r2SCAN gives MgSc2S4 (Fd-3m) a mean atomic volume of 21.6 Å³ per atom. Measurements on it find a volume of 21.43 Å³/atom (diffraction).
r2SCAN+U gives GeVO(PO₄) (P-1) (remark: without scattering by spins) a κL along a at room temperature (BTE, r2SCAN+U) of 3.25 W/(m K), a lattice thermal conductivity along the b axis at room temperature (BTE, r2SCAN+U) of 4.35 W/(m K), a κL along c at room temperature (r2SCAN+U, phonon BTE) of 3.63 W/(m K), a lattice thermal conductivity along the most conductive direction at room temperature (BTE, r2SCAN+U) of 4.75 W/(m K) and an average lattice thermal conductivity of the isotopically pure crystal at room temperature (BTE, r2SCAN+U) of 3.89 W/(m K).
HSE06 gives LaRhTeO₆ (P-31c) a theoretical direct band gap of 4.18 eV.
r2SCAN+rVV10 predicts that defect chalcopyrite CdAl₂Te₄ has a density of 4.97 g/cm^3, a decomposition energy ΔEd (compound minus competing phases) of -26 meV/atom and an energy of cohesion of 3.25 eV per atom. Experiment gives it a density of 5.1 g/cm³ (defect chalcopyrite, structure uncertain).
G0W0 from r2SCAN predicts that Ca₃MoO₆ (P2₁/c) has a theoretical target G0W0 bandgap for the scissors-shifted spectrum of 4.27 eV and a theoretical G₀W₀ gap of 4.27 eV.
HSE06 gives LiNi₃O₄ (C2/m) a HSE06 maximum zone-center phonon frequency without the non-analytical term correction of 592 1/cm, a HSE06 integrated intensity of the strongest infrared band of 843 km/mol per formula unit, a total IR intensity per unit volume (HSE06) of 66.51 km/mol per Å³, a fraction of the total IR intensity in the strongest line (HSE06) of 18 % and a position of the strongest IR peak (HSE06) of 424 1/cm.
QSGW predicts that RhGeS (P2₁/c) has a theoretical energy gap of 0.26 eV.
r2SCAN's bands fitted to HSE06's (with spin-orbit coupling) gives Mg₄TeSe₂S (Pmn2₁) (temperature: 600, bands: hse06, carriers: holes, doping: 19) an input bandgap (HSE06+SOC) of 3.46 eV.
r2SCAN+U+rVV10 predicts that double perovskite strontium copper tellurate has a mean atomic volume of 12.4 Å³ per atom. Experiment gives it a volume of 12.49 Å³/atom (diffraction).
r2SCAN0 predicts that Ruddlesden-Popper barium orthoplumbate (remark: without LO-TO splitting) has a highest-frequency Γ mode without LO–TO splitting of 586 1/cm.
r2SCAN predicts that YRuGa₂ (Pnma) has a pressure coefficient of the highest zone-center phonon frequency of 3.85 cm⁻¹ per GPa, a Grüneisen parameter γ of the highest Γ-point mode of 1.65, a pressure-induced shift rate of the highest-frequency Raman peak of 3.85 cm⁻¹ per GPa, a lowest mode Grüneisen parameter among Γ-point phonons above 50 cm⁻¹ of -1.76, a bulk modulus under hydrostatic pressure of 117 GPa and a highest zone-centre vibrational wavenumber excluding the longitudinal-optical (LO) shift of 273 1/cm.
HSE06 gives grattarolaite (Fe3O3(PO4)) (R3m) a theoretical direct band gap of 3.85 eV.